Crystal	Space group	System	Method	Remark	Result	experiment
GaAlBaO3H2	P-62c	-	AM05	-	me* 1.14 m₀	-
Cd6ZnSTe6	Cm	+1% biaxial strain in the (100) plane, other dimensions held	DFT (PBEsol)	-	me* 0.06 m₀	-
4H-gold	P63/mmc	-	rev-vdW-DF2	doubtful	Fermi velocity averaged over the Fermi surface 13.21 10⁵ m/s	-
W4S5Se3	Cm	Cm site ordering, fraction of unlike pairs = 40%	DFT (PBE)	doubtful: it includes the strain energy of another functional's geometry	relative energy taking the Cm atomic ordering with 50% unlike-species pairs as zero 3.428 meV/atom	-
Ni7Co2Fe2Mn	Amm2	(001)-plane biaxial strain: -3.6%	DFT (PBEsol)	-	net magnetic moment μ 1.3 μB/atom	-
Pd3Fe	Pm-3m	on the lattice of Co3Fe	DFT (PBEsol)	-	density of electronic states g(E) within roughly 0.2 eV on either side of the Fermi level 1.024 states/eV per atom; Fermi velocity averaged over the Fermi surface 3.237 10⁵ m/s; spin polarization near the Fermi level -47.95 %; modulus of rigidity (Hill average) 194.8 GPa; E_Hill 533.0 GPa; second-order elastic constant C11 811.0 GPa	-
vacancy-ordered double perovskite cesium hexachloroplatinate	-	[111] axis strained uniaxially by -0.5%	WC	-	hole effective mass mh* harmonically averaged over directions 3.328 m₀	-
Ni3Pd3Rb4S8	C2	(001)-plane biaxial strain: +1%	DFT (PBE)	doubtful	hole effective mass mh* harmonically averaged over directions 3.430 m₀	-
AlGaNP	P3m1	(0001)-plane biaxial strain: -3%	PET-OMat-S+D3(BJ) (machine-learned potential)	-	elastic strain energy 17.32 meV/atom; mean in-plane stress (negative in compression) -6.333 GPa	-
CdPbS2	Cm	-	r2SCAN+rVV10	-	atomic volume 24 Å3/atom	-
zinc-blende scandium nitride	F-43m	-	DFT (PBEsol)	-	Hill-averaged Poisson ratio 0.365; polycrystalline longitudinal sound velocity 7.778 km/s; speed of sound (shear waves, polycrystal) 3.585 km/s; Debye temperature from elastic constants 496.3 K	ScN (Fm-3m): Debye temperature 721 K
Ga6PN5	P31m	(0001)-plane biaxial strain: +1%	GFN1-xTB (tight binding)	-	atomic volume 15 Å3/atom	-
Sn2GeSi5	Pm	-	GFN1-xTB (tight binding)	-	modulus of rigidity (Hill average) 29.29 GPa; E_Hill 76.21 GPa; Hill-averaged Poisson ratio 0.301; estimated Vickers hardness (empirical correlation) 4.422 GPa; polycrystalline longitudinal sound velocity 5.168 km/s; speed of sound (shear waves, polycrystal) 2.757 km/s	-
InYN2	P4/mmm	-	DFT (PBEsol)	-	formation energy from the elements -0.8 eV/atom	-
Zn2STe	P3m1	-	PBE+D3	-	theoretical band-gap energy 0.3 eV	ZnS0.5Te0.5 (alloy): band gap 2.36 eV
Zn2Cd2MgTe5	R3m	-	MACE-MPA-0 (machine-learned potential)	without LO-TO splitting	ω_max(Γ) 257 1/cm	-
Ba2AsVO6	Pm	cell parameters taken from Ba2SbVO6	DFT (PBE)	doubtful: the k-mesh, or the interpolation on it, may be too coarse	maximum atom-resolved spin moment 0.635 μ_B	-
C15b Ni5Hf	-	[110] axis strained uniaxially by -1.5%	SevenNet-0 (machine-learned potential)	-	elastic strain energy 1.652 meV/atom; axial stress under uniaxial loading (tensile positive) -2.868 GPa	-
GaCu2Ag3Ni2	Pmmm	12 GPa	WC	-	total DOS at the Fermi energy 0.276 states/eV per atom	-
InSc2N3	P-3m1	-	DFT (PBEsol)	-	hole effective mass mh* harmonically averaged over directions 0.406 m₀	-
beta-Si3N4	P63/m	-1% uniaxial strain along [0001]	DFT (PBEsol)	-	a-axis length 7.663 Å; c 2.890 Å; ρ_calc 3.171 g/cm³; ⟨dNN⟩ 1.738 Å; shortest Si–X distance (X in the first shell) 1.738 Å; distance from silicon to the furthest atom in its first coordination sphere 1.746 Å	unstrained Si3N4 (P63/m): a = 7.607, c = 2.911 Å; unstrained Si3N4 (β, P63/m): density 3.2 g/cm³ (whisker)
SnLa2PbO6	R3	-	DFT (PBE)	-	atomic volume 17 Å3/atom	-
Rb5PH2	P4/mmm	-	PET-OMat-S+D3(BJ) (machine-learned potential)	without LO-TO splitting	ω_max(Γ) 652 1/cm	-
Zr5Hf2N7	C2/m	C2/m site ordering, fraction of unlike pairs = 48%	DFT (r2SCAN)	-	density of electronic states g(E) within roughly 0.4 eV on either side of the Fermi level 0.311 states/eV per atom; relative energy taking the C2/m atomic ordering with 38% unlike-species pairs as zero 1.432 meV/atom	-
Sc2GeHfO7	Cm	-	MACE-MPA-0 (machine-learned potential)	-	bulk modulus B0 126 GPa	-
WMo3S8	Imm2	uniaxial [100] strain of +1.5%, laterally clamped	GFN1-xTB (tight binding)	doubtful: it relaxed to a cell whose proportions differ from the given one's by over 8%	hole effective mass mh* harmonically averaged over directions 0.925 m₀; elastic strain energy 1.953 meV/atom; axial stress under uniaxial loading (tensile positive) 2.324 GPa	-
Zn2NCl	R3m	+1% biaxial strain in the (0001) plane	PBE+D3(BJ)	-	a-axis length 3.477 Å; c 19.18 Å; ρ_calc 4.470 g/cm³; ⟨dNN⟩ 2.056 Å; shortest Cl–X distance (X in the first shell) 2.438 Å; distance from chlorine to the furthest atom in its first coordination sphere 2.438 Å	-
MoWSe4	P-6m2	-	GFN1-xTB (tight binding)	doubtful	me* 1.06 m₀	-
CeNi4Cd	F-43m	+1.5% uniaxial strain along [001], other dimensions held	DFT (PBE)	-	⟨dNN⟩ 2.637 Å; shortest Cd–X distance (X in the first shell) 2.940 Å; distance from cadmium to the furthest atom in its first coordination sphere 3.084 Å	-
In2Ga6Te3Se5	P3m1	+3.6% shear strain between [1-100] and [0001]	PBE+D3(BJ)	-	theoretical band-gap energy 0.3 eV	-
ScGe2SbTe5	P3m1	(0001)-plane biaxial strain: +3%	DFT-LDA	-	atomic volume 29 Å3/atom	-
NbHf2CN2	P-3m1	-	SevenNet-0 (machine-learned potential)	without LO-TO splitting	ω_max(Γ) 552 1/cm	-